DFT results

Formula & Space group & Case & Method & Remark & Result & measured \\
\hline
As3 K1 Ni1 Ru2 & Immm & - & r²SCAN+rVV10 & - & formation energy -0.41 eV per atom & - \\
Be4 Cs1 La1 N4 & P4/mcc & (1 1 0) face & r²SCAN+rVV10 & - & surface energy 0.96 J/m² & - \\
Li1 Na1 Pt1 Sb1 & F$\bar{4}$3m & - & r²SCAN+rVV10 & - & net magnetic moment 0.00 μB per atom & - \\
CuInSe$_2$:Zn ([Zn] = 10^18 cm⁻³, growth temperature 950 °C, anion share 0.8, Cu share 0.5) & - & - & VASP (PBEsol) & a lower limit & log10 of the solubility per cm³ 21.50 & - \\
I2 Li4 O1 & I4/mmm & - & r²SCAN+D4 & - & formation energy -1.62 eV per atom & - \\
GaSb, doped with 10^20.3 cm⁻³ Be, grown at 680 °C with anion share 0.8 & - & - & our DFT code (r²SCAN) & - & log10 of the holes per cm³ 20.30; acceptor level 0.00997 eV; log10 of the solubility per cm³ 20.57; supersaturation -0.195 eV & - \\
Rh3Zn2Ge & P-3m1 & - & r2SCAN meta-GGA & - & density 10.60 g/cm³; energy above competing phases -13 meV/atom; cohesive energy 4.41 eV/atom; states at Fermi level 0.22 per eV per atom & - \\
Cs2 F6 Ga1 K1 & Fm$\bar{3}$m & - & r2SCAN meta-GGA & - & volume 18.1 Å³ per atom & - \\
NpOSe & P4/nmm & - & the free ion's multiplets & - & free f ion's effective moment at 300 K 3.8 μB & - \\
Nd1 S6 Ta3 & P6$_3$22 & - & r2SCAN meta-GGA & 4f moments left out & net magnetic moment 0.00 μB per atom & - \\
Ca3NdNi4 & R-3m & - & r2SCAN meta-GGA & - & formation energy -0.16 eV per atom & - \\
I6 Mg2 Pb1 & P$\bar{3}$1m & - & r2SCAN meta-GGA & - & electronic permittivity by r2SCAN 4.50 & - \\
Ba3NiIr & R3m & - & r²SCAN+rVV10 & - & formation energy -0.11 eV per atom & - \\
⅔ H + ⅓ OLi on the Si face of 3C-SiC(111) at −0.5% strain & - & - & our DFT code (r²SCAN) & - & ionisation potential 4.27 eV & - \\
HfO2: polar orthorhombic HfO2 with 2 Si and 2 H added, and 2 Hf removed, structure 58a71e & - & - & r2SCAN meta-GGA & - & energy from the start -2.95 eV & - \\
Li1 Mg1 Na1 Se2 & P3m1 & - & HSE06 hybrid DFT & - & theoretical band gap 3.10 eV & - \\
Cd2SnF6 & P-31m & - & r²SCAN+rVV10 & - & hole mass in the heaviest direction 1.47 mₑ; holes' distance to the next band at their edge 2.75 eV; electrons' least distance to the next band, among the states near their edge 3.00 eV; holes' least distance to the next band, among the states near their edge 2.61 eV & - \\
As1 Mn1 Sc1 & P$\bar{6}$2m & - & r2SCAN meta-GGA & - & largest atomic moment 3.48 μB; magnetisation 0.68 T; size of the spin polarisation at Fermi level 82 %; lead of parallel spins over the best other order 54 meV per magnetic atom & - \\
Al1 O3 Sc1 & P6$_3$/mmc & - & evGW0 & - & theoretical band gap 7.47 eV & - \\
As2 Cu4 Eu1 & R$\bar{3}$m & - & r2SCAN meta-GGA & - & net magnetic moment 0.98 μB per atom & - \\
Br2 O2 U1 & Pmna & (0 1 0) face & HSE06, with the vacuum from r²SCAN+rVV10 & - & ionisation energy by HSE06 8.24 eV; electron affinity by HSE06 at the most stable face 5.03 eV & - \\
Si2 Th1 & I4$_1$/amd & (1 0 5) face & DFT (PBE) & - & surface energy 0.92 J/m² & - \\
LiBaIr & P63/mmc & - & DFT (PBE) & - & formation energy 0.02 eV per atom & - \\
cubic ReO3 & Pm-3m & (100) surface & r2SCAN meta-GGA & - & surface energy 0.94 J/m² & - \\
PbSb2O6-type CaSb$_2$O$_6$ & - & - & r2SCAN meta-GGA & - & volume 13.4 Å³ per atom & volume 13.27 Å³/atom (294 K, diffraction) \\
Ag on Ag(100) at −2% strain, at 210 K and 0.1 ML/s & - & - & DFT (PBE) & - & descent barrier 0.512 eV & - \\
Ni1 Sb1 V1 & F$\bar{4}$3m & - & r2SCAN meta-GGA & - & largest atomic moment 1.91 μB; magnetisation 0.46 T; size of the spin polarisation at Fermi level 100 %; lead of parallel spins over the best other order 41 meV per magnetic atom & - \\
Ni1 Sb1 Th1 & Pnma & - & r2SCAN meta-GGA & - & density 9.96 g/cm³; energy above competing phases 48 meV/atom; cohesive energy 5.23 eV/atom; states at Fermi level 0.82 per eV per atom & - \\
Bi3 Cu3 S7 Tl2 & Cm & - & r2SCAN meta-GGA & - & volume 23.6 Å³ per atom & - \\
CsCl-type YPd & - & (1 1 1) face & DFT (PBE) & - & work function 3.15 eV & - \\
r-BS & - & - & r²SCAN+rVV10 & - & net magnetic moment 0.00 μB per atom & - \\
rhombohedral BiAlO$_3$ & - & (10$\bar{1}$4) face & DD-RSH-CAM, with the vacuum from r²SCAN & - & electron affinity by DD-RSH-CAM 1.90 eV; ionisation energy by DD-RSH-CAM 6.70 eV & - \\